HSE06 run on Ge2SiS4 (P2_1/c, No. 14) finished: calculated E_gap = 3.04 eV
r2SCAN+rVV10 run on BaZnInBi2 (C2/m, No. 12) finished: calculated E_gap = 0.00 eV
HSE06 run on Cs4AsF (C2/c, No. 15) finished: calculated E_gap = 0.41 eV
HSE06 run on Sn3O4 (P2_1/c, No. 14) finished: calculated E_gap = 2.49 eV [expt.: Sn3O4 (P21/c): band gap = 2.61 eV (nanostructure, diffuse reflectance)]
r2SCAN+rVV10 run on Cs2Cd2Po2S (C2/m) finished: calculated E_gap = 1.48 eV
HSE06 run on BaZnAsO (P-3m1, No. 164) finished: calculated E_gap = 0.33 eV
HSE06 run on MgCdSi2P4 (I-4) finished: calculated E_gap = 2.11 eV
HSE06 run on barite-type EuSO4 finished: calculated E_gap = 4.19 eV
r²SCAN run on CaCoGa (P4/nmm, No. 129) finished: calculated E_gap = 0.00 eV
r2SCAN+rVV10 run on CrPS4 (P-1) finished: calculated E_gap = 1.45 eV [expt.: CrPS4 (C2): optical gap = 2.0 eV (few-layer flake, direct-type Tauc plot, charge-transfer edge, differential reflectance Tauc plot)]
r2SCAN+rVV10 run on HgAsP (P3m1, No. 156) finished: calculated E_gap = 0.51 eV
HSE06 run on Y2NpPuO8 (Pmmm, No. 47) finished: calculated E_gap = 1.63 eV
HSE06 run on CdCl2-type NiO2 finished: calculated E_gap = 2.57 eV
HSE06 run on SrMg30CrO32 (P4/mmm, No. 123) finished: calculated E_gap = 2.43 eV
HSE06 run on K4HCl2F (P2/m, No. 10) finished: calculated E_gap = 5.36 eV
HSE06 run on SrCdAsI (R-3m, No. 166) finished: calculated E_gap = 1.42 eV
HSE06 run on Na3Cd2NpS6 (C2/m) finished: calculated E_gap = 1.55 eV
HSE06 run on CsMnNpS3 (P21/m) finished: calculated E_gap = 1.63 eV
r²SCAN run on TiV12Al3 (Pmmm, No. 47) finished: calculated E_gap = 0.00 eV
HSE06 run on C16H16CoN2O4 (P-1, No. 2) finished: calculated E_gap = 2.91 eV
HSE06 run on BaCeCuTeS2 (Cmcm, No. 63) finished: calculated E_gap = 1.67 eV
r2SCAN+U+rVV10 run on Na2MnGeBr6 (R3, No. 146) finished: calculated E_gap = 3.10 eV
HSE06 run on Ac3O4I (P4/mmm) finished: calculated E_gap = 3.85 eV
HSE06 run on Cs2Zn2O3 (C2/m, No. 12) finished: calculated E_gap = 3.33 eV
HSE06 run on C10H18O2 (C2, No. 5) finished: calculated E_gap = 5.95 eV
r²SCAN run on KNa2OsO5 (Immm) finished: calculated E_gap = 0.00 eV
HSE06 run on CsKMg2P2 (P4mm, No. 99) finished: calculated E_gap = 2.26 eV
HSE06 run on CsKAgP (P2_1/m, No. 11) finished: calculated E_gap = 1.70 eV
HSE06 run on SrPd5Si3 (Cmcm, No. 63) finished: calculated E_gap = 0.00 eV
HSE06 run on Cs2(O2)Cl (C2/m, No. 12) finished: calculated E_gap = 2.52 eV
r²SCAN run on Cs2CuF8 (C2/m, No. 12) finished: calculated E_gap = 0.34 eV
HSE06 run on scheelite-type EuVO4 finished: calculated E_gap = 2.98 eV